r²SCAN gives Ti₂NbZr₃Ge₄ (Amm2) (-0.8% biaxial strain in the (100) plane) a maximum first-shell bond length around niobium of 2.786 Å and a strain perpendicular to the (100) plane of 0.735 %.

r2SCAN+rVV10 gives HfMoZr4N6 (Pm) (+1.2% uniaxial strain along [001]) an electronic density of states near the Fermi level (within about 0.4 eV) of 0.312 states/eV per atom, a strain energy E_s of 1.653 meV per atom and a uniaxial stress (+ tensile, − compressive) of 3.859 GPa.

GGA-PBEsol predicts that Mo₃Zr₄ (I4/mmm) has a mean atomic volume of 18.7 A^3/atom.

rSCAN predicts that scheelite-type TcKO₄ (-0.8% biaxial strain in the (001) plane) has a mean atomic volume of 16.4 A^3/atom. Experiment gives unstrained TcKO4 (I41/a) a volume of 16.99 Å³/atom (diffraction).